First-principles data

| crystal | symmetry | method | result | experimental value |
|---|---|---|---|---|
| rhombohedral NpB$_2$C | R$\bar{3}$m | DFT-r2SCAN | maximum spin moment within an atomic sphere 3.07 μ_B | ordered moment 1.05 μB (for Np, 4 K, 237Np Mössbauer spectroscopy) |
| Cs4Nb3Si4O17 | C2/m | DFT-r2SCAN | magnetic moment per atom 0.04 μ_B/atom | - |
| Cr2RhTe4 | Fdd2 | DFT-r2SCAN | per-atom electron population of the occupied Te(5p) states 4.3; Te 5p-band center vs. E$_F$ (occupied states) -3.57 eV | - |
| CaPuF6 | R-3m | r2SCAN+U | average Ca Bader charge 1.72 e; average Pu Bader charge 2.80 e; average F Bader charge -0.75 e | - |